Calculated properties

With MS2, we obtain for AsGaTe2 (R-3m) a mean atomic volume of 25 A^3/atom.

With PET-MAD-S 1.6 (machine-learned potential), we obtain for F2Fr3H (P-3m1) a mean atomic volume of 31 A^3/atom.

Calculations on Cd3ZnSTe3 (P3m1) with GGA-PBEsol yield a mean atomic volume of 30 A^3/atom.

Calculations on BiGaO3 (Cm) (external pressure of 3 GPa) with r2SCAN+D3(BJ)-ATM yield a mean atomic volume of 12 A^3/atom.

With GFN1-xTB (tight binding), we obtain for ordered In0.8Al0.2P (R3m) a mean atomic volume of 25 A^3/atom.

Calculations on AgZn5 (P4/mmm) with PET-OMat-S (machine-learned potential) yield a mean atomic volume of 16 A^3/atom.

Calculations on O2Te (Fdd2) (external pressure of 15 GPa) with rMS-RPBEl yield a mean atomic volume of 13 A^3/atom. Experimentally, O2Te (P41212) at ambient pressure has a volume of 14.70 Å³/atom (diffraction).

Calculations on LaNa3O3 (Pm-3m) with GGA-PBEsol yield a mean atomic volume of 16 A^3/atom.

With HSE12, we obtain for CGeSi3Sn5 (Cm) (biaxially strained by -3% in the (001) plane) a mean atomic volume of 24 A^3/atom.

With r²SCAN, we obtain for F4Ra4SeTe (Cmmm) a mean atomic volume of 28 A^3/atom.

With GGA-PBEsol, we obtain for ordered Cs0.5K1.5S (P-4m2) a mean atomic volume of 35 A^3/atom.

With Vashishta (force field), we obtain for wurtzite InP (uniaxial strain ε = -1.6% along [11-20]) a mean atomic volume of 26 A^3/atom. Experimentally, unstrained InP (F-43m) has a volume of 25.03 Å³/atom (diffraction).

With MACE-MPA-0 (machine-learned potential), we obtain for GdScO3 (Pnma) (-3% uniaxial strain along [001]) a mean atomic volume of 13 A^3/atom. Experimentally, unstrained GdScO3 (Pnma) has a volume of 12.47 Å³/atom (diffraction).

Calculations on Al2In2PAsSb2 (Cm) (-1% uniaxial strain along [100]) with GGA-PBEsol yield a mean atomic volume of 28 A^3/atom.

With r²SCAN, we obtain for Ir2CuZn (P4mm) (-0.75% uniaxial strain along [100]) a mean atomic volume of 13 A^3/atom.

With PBE0, we obtain for CdMnSe2 (Pmm2) (remark: not the ground state) a mean atomic volume of 28 A^3/atom.

With PET-OMat-S (machine-learned potential), we obtain for Ag2Pd3Zn (P4/mmm) a mean atomic volume of 16 A^3/atom.

With r2SCAN+rVV10, we obtain for Br2Pb2Se (R-3m) a mean atomic volume of 33 A^3/atom.

With HSE06, we obtain for HfAu2Al (P63/mmc) a mean atomic volume of 18 A^3/atom.

Calculations on PtRh2 (Immm) with HISS yield a mean atomic volume of 14 A^3/atom.

With MACE-MPA-0 (machine-learned potential), we obtain for As2BrO4Sm (P4/mmm) a mean atomic volume of 15 A^3/atom.

Calculations on O8Ta2TiV (Imm2) with r²SCAN yield a mean atomic volume of 11 A^3/atom.

Calculations on NbRb3Se4 (I-43m) with r2SCAN-L yield a mean atomic volume of 36 A^3/atom.

With GGA-PBEsol, we obtain for CuNaO4Sc2 (R-3m) (1:1 superlattice) a mean atomic volume of 13 A^3/atom.